Simulation summary

compound & symmetry & case & method & remark & result & measured \\
\hline
Li2HgGeS2Se2 & Fmm2 & -1% biaxial strain in the (001) plane & SCAN+rVV10 & - & m$_e$* 0.19 m_e & - \\
zirconium germanate & R-3m & - & LDA & - & m$_e$* 0.93 m_e & - \\
C$_3$H$_{20}$N$_4$O$_{10}$ & Fmm2 & - & r²SCAN+D3(BJ) & without LO-TO splitting & maximum zone-center phonon frequency (no LO-TO splitting) 3554 1/cm & - \\
BiLi$_9$Sb$_2$ & Immm & (001) in-plane biaxial strain of -1.5% & HSE06 & doubtful & m$_e$* 0.34 m_e & - \\
CaBeO$_2$ & I-42d & (001) in-plane biaxial strain of +0.5% & HSE06+BSE & - & binding energy of the first direct exciton 0.842 eV; first bright exciton energy E$_X$ 6.014 eV; optical reflectance for 589 nm light 10.25 %; RI at 589 nm 1.942 & - \\
CrZr$_4$CN$_4$ & I4mm & - & PBEsol & doubtful & N(E) within ~0.2 eV of E$_F$ 0.307 states/eV per atom; largest atomic spin magnetic moment 2.753 Bohr magnetons & - \\
C$_{11}$H$_{17}$NO$_3$ & P1 & -0.75% uniaxial strain parallel to [001] & rVV10 & - & a-axis length 5.741 Å; b-axis length 6.426 Å; c 8.272 Å; volumetric mass density 1.327 g/cc; nearest-neighbor distance averaged over all atoms 1.164 Å; min. H–1NN distance 1.080 Å & - \\
CBrAs & R3m & - & HSE06+D3 & - & calculated energy gap 3.99 eV & - \\
In$_4$Au$_3$AgO$_8$ & R-3m & - & HSE06 & - & ΔH$_f$ -1.03 eV/atom & - \\
Ni$_2$CoFe$_5$ & I4/mmm & (001) in-plane biaxial strain of -1% & r²SCAN & - & N(E) within ~0.2 eV of E$_F$ 0.525 states/eV per atom; spin polarisation near the Fermi level -51.19 %; largest atomic spin magnetic moment 2.817 Bohr magnetons & - \\
Sc2Fe3Ir & R-3m & spins parallel & PBEsol & - & a-axis length 4.841 Å; c 12.58 Å; volumetric mass density 8.772 g/cc; nearest-neighbor distance averaged over all atoms 2.580 Å & - \\
PdCoTi$_6$ & Pm-3 & - & MACE-MPA-0 (machine-learned potential) & - & atomic volume 15.4 Å3/atom & - \\
RuFe$_2$Co$_3$O$_8$ & Cm & - & r²SCAN & - & magnetic moment per atom 0.07 Bohr magnetons per atom & - \\
HfAg$_3$F$_7$ & Cm & - & SevenNet-0 (machine-learned potential) & - & ΔH$_f$ -2.25 eV/atom & - \\
Ta2Se3 & P21/m & +0.75% biaxial strain in the (100) plane & PBEsol & - & atomic volume 19.5 Å3/atom & - \\
Mg$_2$CaSrNa$_2$Si$_2$N$_6$ & C2 & - & PBEsol & - & calculated energy gap 2.44 eV & - \\
Cd$_3$Mg$_2$Ba & P4/mmm & at the lattice parameters of BaMg$_2$Au$_3$ & AM05 & - & N(E) within ~0.2 eV of E$_F$ 0.415 states/eV per atom & - \\
BaSiS$_3$ & C2/m & - & HSE06 & - & calculated energy gap 3.88 eV & - \\
K2SrTa2O7 & I4/mmm & -2% uniaxial strain along [110] & r²SCAN & - & m$_e$* 0.46 m_e & - \\
Hg$_5$Zn$_3$Se$_4$Te$_4$ & P3m1 & Cm-type order, 50% pairs of dissimilar atoms & Stillinger-Weber (force field) & - & compression modulus 53 GPa & - \\
beta-vanadium(V) oxide & - & - & r²SCAN+D3(BJ) & - & calculated energy gap 1.76 eV & V2O5 (Pmmn): optical gap = 2.31 eV (powder, diffuse reflectance) \\
OsMn$_2$Si & F-43m & - & RPA@PBEsol & doubtful: it includes the strain energy of another functional's geometry & ΔH$_f$ -0.29 eV/atom & - \\
Au$_5$Si & C2/m & - & SevenNet-l3i5 (machine-learned potential) & - & Voigt–Reuss–Hill shear modulus 10.92 GPa; Hill-averaged Young's modulus 31.62 GPa; Voigt-Reuss-Hill Poisson ratio ν$_{VRH}$ 0.448; polycrystalline longitudinal elastic wave velocity v$_l$ 2.708 km/s; polycrystalline transverse sound velocity 0.835 km/s; elastic Debye temperature θ$_D$ 108.3 K & - \\
NbHfSi$_2$C$_4$ & P3m1 & - & PBEsol & - & optical reflectance for 589 nm light 34.49 %; RI at 589 nm 3.220; optical extinction coefficient at a wavelength of 589 nm 1.361; RI at 193 nm 2.341; optical extinction coefficient at a wavelength of 193 nm 2.478 & - \\